Computed values

compound & symmetry & case & method & remark & result & observed \\
\hline
Al$_4$As$_3$Sb & R3m & +2% uniaxial strain along [0001] & PET-OMat-S (machine-learned potential) & - & volume 25 Å³/atom & - \\
Co$_5$Ag$_3$ & Pmm2 & - & AM05 & - & DOS near E$_F$ (about ±0.2 eV) 1.216 states/eV per atom; spin polarisation near the Fermi level -72.96 %; largest on-site spin moment 1.732 μ_B & - \\
HgAlSbSe & R3m & - & HSE06 & - & volume 29 Å³/atom & - \\
SrAg$_2$CuF$_8$ & I-4 & - & MS1 & - & net spin moment 0.1 μ_B/atom & - \\
Lu$_6$P$_3$As$_2$Bi & C2/m & - & PET-OMat-S (machine-learned potential) & - & modulus of rigidity (Hill average) 50.57 GPa; E$_{Hill}$ 125.3 GPa; Voigt-Reuss-Hill Poisson ratio ν$_{VRH}$ 0.239; aggregate compressional wave velocity V$_P$ 4.061 km/s; shear sound speed (polycrystalline) 2.380 km/s; Debye temperature Θ$_D$ from the average sound velocity 275.1 K & - \\
PtCu$_3$Al$_4$ & Im-3m & - & MACE-MPA-0 (machine-learned potential) & - & frequency of the lowest Γ-point optical mode (negative values denote imaginary frequencies) -40.74 cm⁻¹ & - \\
Mg$_2$HfZrN$_4$ & P2/m & -1% biaxial strain in the (001) plane & r2SCANh & - & computed minimum direct energy gap 2.073 eV & - \\
Cu$_5$Al$_6$ & Immm & - & r²SCAN & - & DOS near E$_F$ (about ±0.4 eV) 0.241 states/eV per atom & - \\
Mn$_4$Co$_5$ & I4/mmm & - & r²SCAN & - & net spin moment 2.5 μ_B/atom & - \\
B5P2NSb2 & R3m & - & HSE06 & - & computed bandgap 0.0 eV & - \\
ScMo$_2$AlIn$_3$ & Cm & - & r²SCAN & - & formation enthalpy -0.1 eV/atom & - \\
CuCo$_5$ & C2/m & - & SevenNet-l3i5 (machine-learned potential) & - & formation enthalpy 0.1 eV/atom & - \\
KNbO$_3$ & Amm2 & - & MACE-MPA-0 (machine-learned potential) & - & formation enthalpy -2.6 eV/atom & formation enthalpy -1336 kJ/mol (orthorhombic perovskite, powder, 298 K, oxide melt solution calorimetry with thermochemical cycle) \\
Pb$_4$O$_2$TeSe & Amm2 & - & r²SCAN & doubtful & hole effective mass (harmonic mean over directions) 0.474 m_e & - \\
CoPtNi & P3m1 & +1.5% biaxial strain in the (11-20) plane & r²SCAN & - & DOS near E$_F$ (about ±0.2 eV) 0.997 states/eV per atom; Fermi-surface average of v$_F$ 3.735 10⁵ m/s; spin polarisation near the Fermi level -69.11 %; largest on-site spin moment 2.031 μ_B & - \\
tetragonal CaTiO$_3$ & I4/mcm & -1.5% uniaxial strain along [001] & HSE06 & - & volume 11 Å³/atom & unstrained CaTiO3 (I4/mcm): volume 11.76 Å³/atom (298 K, diffraction) \\
FeCd2SeTe2 & C2/m & - & GGA-PBEsol & - & net spin moment 0.0 μ_B/atom & - \\
Ni$_2$CuAl$_4$ & R-3m & - & r2SCAN+rVV10 & - & formation enthalpy -0.2 eV/atom & - \\
BaNiSi & P2$_1$3 & - & r²SCAN & - & formation enthalpy -0.5 eV/atom & - \\
BNH$_5$Cl & Cmc2$_1$ & - & rev-vdW-DF2 & - & median of the optical transition energies 10.30 eV & - \\
Fe$_3$CoNi$_4$ & C2/m & - & EAM (force field) & without LO-TO splitting & highest Γ-point phonon frequency 306 cm⁻¹ & - \\
NbC & P6$_3$/mmc & - & RPA@r2SCAN & - & formation enthalpy -0.6 eV/atom & NbC (face-centred cubic, Fm-3m): formation enthalpy -140.6 kJ/mol, or -0.7286 eV/atom \\
B$_4$P$_3$As & Amm2 & - & GFN1-xTB (tight binding) & - & aggregate compressional wave velocity V$_P$ 9.719 km/s; shear sound speed (polycrystalline) 6.109 km/s; Debye temperature Θ$_D$ from the average sound velocity 868.5 K & - \\
Sb$_2$Te$_3$ & R-3c & -2% uniaxial strain along [1-100] & GGA-PBEsol & - & volume 35 Å³/atom & unstrained Sb2Te3 (R-3m): volume 31.97 Å³/atom (302 K, diffraction) \\
Hf3ZrO8 & Amm2 & - & r²SCAN & - & frequency of the lowest Γ-point optical mode (negative values denote imaginary frequencies) 66.71 cm⁻¹; mean high-frequency relative permittivity 4.816; orientationally averaged refractive index in the long-wavelength limit 2.195 & - \\
Ag$_2$Pd$_3$Sn & C2/m & - & r²SCAN & - & average nearest-neighbor distance at the 12-coordinate Pd site 2.870 Å & - \\
MoPt$_7$ & I4/mmm & - & MACE-MPA-0 (machine-learned potential) & - & K$_0$ 262 GPa & - \\
Al & Fm-3m & - & EAM (force field) & - & volume 17 Å³/atom & volume 16.41 Å³/atom (diffraction) \\
Li2CaNb2O7 & I4/mmm & - & TASK & - & hole effective mass (harmonic mean over directions) 1.773 m_e & - \\
CaRuO$_4$ & I4$_1$/amd & - & GGA-PBEsol & - & formation enthalpy -1.6 eV/atom & - \\
Cs$_2$MnF$_6$ & P-3m1 & +2% biaxial strain in the (0001) plane & r²SCAN & doubtful & hole effective mass (harmonic mean over directions) 9.180 m_e & - \\
Ti$_3$C$_2$N & Immm & at 3 GPa & revTPSS & - & DOS near E$_F$ (about ±0.2 eV) 0.258 states/eV per atom & - \\